Within HSE06, a (110) film of ZnSe (about 8 Å thick, with S for the outermost Se) is found to have a valence band maximum below the vacuum level of 6.47 eV.

P at the S position (P_S) (next to 2 Sn and 1 Ti) in rhombohedral TiSn3S8 (space group R-3m, rhombohedral) (1 in 16) was studied in r²SCAN, where its total magnetic moment per cell equals 1 μ_B and its largest on-site spin moment equals 0.333 μ_B.

A 2D slab of monoclinic AgP2SbSe6 (space group C2, monoclinic) (2 layers) was studied in MACE-MPA-0+D3(BJ) (machine-learned potential), where its cleavage energy Ecl equals 0.33 J m-2.

A 2D slab of hexagonal InTe (indium monotelluride) (space group P63/mmc, hexagonal) (3 layers) was studied in PBE+D3(BJ), where its CBM depth below vacuum equals 4.20 eV.

Within GGA-PBE, orthorhombic InGa2N3 (space group Cmc21, orthorhombic) is found to have an a-axis lattice constant of 3.327 Å, a b of 17.52 Å, a unit-cell edge length c of 5.386 Å, a D_calc of 6.267 g/cc, an average nearest-neighbor distance ⟨dNN⟩ of 1.998 Å and an avg. distance from N to its 4 NNs of 2.045 Å.

anticotunnite rubidium sulfide was studied in GGA-PBEsol, where its theoretical energy band gap equals 2.05 eV.

Within GGA-PBEsol, a (001)-oriented monoclinic KVSe2 surface (space group C2/c, monoclinic) (7.8 Å film) is found to have a theoretical Eg^dir of 0.310 eV.

a (11-20)-oriented trigonal B2NP surface (space group P3m1, trigonal) (7.2 Å film) was studied in revPBE, where its CBM depth below vacuum equals 3.69 eV.

Within HSE06, trigonal MgGeN2 (magnesium germanium nitride) (space group P3m1, trigonal) is found to have a theoretical Eg^dir of 1.363 eV. As measured, MgGeN2 (Pna21) has a band gap of 4.28 eV (film, optical transmittance).

trigonal AlIn5N6 (space group P31m, trigonal) was studied in GFN1-xTB (tight binding), where its volume per atom equals 16.5 Å³ per atom.

Within r²SCAN, phenacite-type germanium nitride (remark: doubtful: it includes the strain energy of another functional's geometry) is found to have a ΔEf of -0.17 eV atom⁻¹. Experimentally, Ge3N4 (phase not stated) has a formation enthalpy of -15.7 kcal/mol, or -0.0973 eV/atom (298 K).

a (11-20)-oriented trigonal Cd2PI surface (space group P3m1, trigonal) (6.5 Å film) was studied in GLLB-SC, where its theoretical energy band gap equals 2.96 eV.

Within HSE06@PBE, a 2D slab of SiP (silicon phosphide) is found to have a valence band maximum below the vacuum level of 6.20 eV.

Within HSE06+D3(BJ), the (110) surface of zinc-blende SnC (space group F-43m) (7.1 Å film, hydrogen-capped) is found to have a theoretical Eg^dir of 3.012 eV.

monoclinic CaMg2WO6 (space group P21/c, monoclinic) was studied in r²SCAN (remark: doubtful), where its direction-averaged hole mass mh (harmonic mean) equals 2.604 m_0.

Within MACE-MPA-0 (machine-learned potential), the neutral O vacancy (V_O) (site 1 of 4) in monoclinic HfTiO4 (hafnium titanate) (space group P21, monoclinic) (24-atom cell, from the pure elements) is found to have an E_form of 4.84 eV.

In at the Si position (In_Si) (site 3 of 4) in monoclinic Ba3SrSi8 (space group C2/m, monoclinic) (1 in 24) was studied in GGA-PBEsol, where its substitution energy equals 0.31 eV.

A 2D slab of monoclinic Li3AlGa2S6 (space group C2, monoclinic) (3 layers) was studied in LDA, where its CBM depth below vacuum equals 4.87 eV.

Sb substituting for Sn (next to 4 Sn) in Sn2SiGe3 (space group P3m1) (1 in 12) was studied in GGA-PBE, where its a-axis lattice constant equals 4.220 Å, its avg. dopant–NN distance (4 neighbors) equals 2.832 Å and its change in average atomic volume equals 0.355 %.

The (010) surface of Co4Pd (space group Immm) (5.3 Å film) was studied in GGA-PBE, where its average nearest-neighbor distance ⟨dNN⟩ equals 2.433 Å, its slab thickness between the outermost nuclei equals 3.593 Å and its shortest interatomic distance equals 2.372 Å.

Within r2SCAN+D3(BJ)-ATM, a sheet of WSTe (space group Cm) (1 layer) (remark: doubtful) is found to have a valence band maximum below the vacuum level of 5.38 eV.

A neutral Ir-on-Re antisite defect (Ir_Re) (site 1 of 2) in tetragonal Re3Ir (space group I4/mmm, tetragonal) (32-atom cell, Re-rich) was studied in GGA-PBEsol, where its E_form equals 0.21 eV.

a (11-20)-oriented rhombohedral bismuth surface (9.2 Å film) was studied in GGA-PBE, where its surface energy equals 0.31 J m-2. As measured, Bi (phase not stated) has a mean surface energy of 0.501 J/m² (509 to 518 K).

Within GGA-PBEsol, a 2D slab of Sc2SeTeS is found to have a ΔEf of -1.51 eV atom⁻¹.

In at the Al position (In_Al) (next to 12 Al) in tetragonal CuAl3 (space group P4/mmm, tetragonal) (1 in 24) was studied in r²SCAN, where its a-axis lattice constant equals 2.793 Å, its unit-cell edge length c equals 7.626 Å, its avg. dopant–NN distance (12 neighbors) equals 2.922 Å and its change in average atomic volume equals 2.003 %.

A 2D slab of Hf2S3Se was studied in HSE06, where its valence band maximum below the vacuum level equals 6.61 eV.

Within GGA-PBEsol, the (001) face of orthorhombic NiSi (nickel monosilicide) (space group Pmmn, orthorhombic) (18.7 Å film) is found to have an electron work function of 4.62 eV. Experiment gives NiSi (Pnma) a work function of 4.82 eV.

Within HSE06@PBE, a (001)-oriented rock-salt sodium bromide surface (9.1 Å film) is found to have a theoretical Eg^dir of 5.307 eV. In experiments on bulk NaBr (NaCl structure, Fm-3m), the band gap is 7.5 eV.

Within GGA-PBEsol, monoclinic ZrTiSi4 (space group Pm, monoclinic) is found to have a volume per atom of 15.1 Å³ per atom.

A (111) thin film of Cu (copper) (about 10 Å thick, with Au for the outermost Cu) was studied in GGA-PBE, where its mean density of states in a window of roughly ±0.2 eV centred on EF equals 0.288 states/eV per atom.

F at the O position (F_O) (next to 2 Ge and 1 Si) in orthorhombic GeSiO4 (space group Cmmm, orthorhombic) (1 in 16) was studied in r²SCAN, where its a-axis lattice constant equals 6.174 Å, its b equals 6.160 Å, its unit-cell edge length c equals 2.802 Å, its avg. dopant–NN distance (3 neighbors) equals 2.004 Å and its change in average atomic volume equals 3.857 %.

CoPtSi4 (space group P4/mmm) was studied in GGA-PBE, where its volume per atom equals 14.5 Å³ per atom.